First-principles data

monoclinic Cu2GeSe3 (Cc, No. 9) by r2SCAN => volume per atom 22 Å3/atom; vs measured: volume = 21.48 Å³/atom (293 K, diffraction)
ZrTa4 (Fmmm) by r2SCAN => volume per atom 19 Å3/atom
orthorhombic Al2EuPt (Cmcm, No. 63) by PBEsol => volume per atom 20 Å3/atom
InScN2 (P-3m1) by PBEsol => volume per atom 14 Å3/atom
orthorhombic Al2MgO4 (Cmcm, No. 63), +3.6% (001) biaxial strain by r2SCAN => volume per atom 9 Å3/atom; vs measured: unstrained Al2MgO4 (Fd-3m): volume = 9.42 Å³/atom (diffraction)
NbAuAl (P63/mmc) by r2SCAN => volume per atom 17 Å3/atom
TiCrNi6 (Pmm2) by PET-OMat-S (machine-learned potential) => volume per atom 11 Å3/atom
trigonal CdSe2Zn (P3m1, No. 156) by r2SCAN => volume per atom 26 Å3/atom